DFT results

Sr₃SmV₂O₉ [P6₃/mmc] / PBE+U / ΔHf -3.0 eV per atom
HfSeTe [P3m1] / PBE+D3(BJ) / ΔHf -1.1 eV per atom
Hf₂TiVN₄ [Cmmm], -1% biaxial strain in the (001) plane / LDA / density of states within about 0.2 eV of the Fermi energy 0.469 states/eV per atom / spin polarization around the Fermi energy -0.31 % / maximum spin magnetic moment on a single atom 0.724 Bohr magnetons
Si4GeSn3 [P2] / PBE (remark: doubtful: it includes the strain energy of another functional's geometry) / ΔHf 0.1 eV per atom
YPSe₂Te₂ [P6̄m2] / LDA / density of states within about 0.2 eV of the Fermi energy 0.436 states/eV per atom
Zn5S4Se [R3m] / PBE0+D3(BJ) / theoretical direct band gap 3.256 eV
Mn₃CoP₄O₁₆ [Pm] / r2SCAN / net magnetic moment μ 0.0 μB/atom
copper gallium sulfide (CuGaS₂) [P3m1], +2% biaxial strain in the (10-10) plane / PBE / V/N 20 A^3/atom; vs observed: unstrained CuGaS2 (I-42d): volume = 18.75 Å³/atom (diffraction)
LaRhGe3 [I4mm], +1% biaxial strain in the (001) plane / r2SCAN / strain perpendicular to the (001) plane -0.874 %
Bi₂PbSnO₆ [R3̄] / PBE / ΔHf -1.3 eV per atom
HfNbTi2O8 [Cmm2], +2% uniaxial strain along [100] / PBEsol / net magnetic moment μ 0.1 μB/atom
Ba₃Hf₂SnO₉ [P4/mmm] / vdW-DF2 / V/N 16 A^3/atom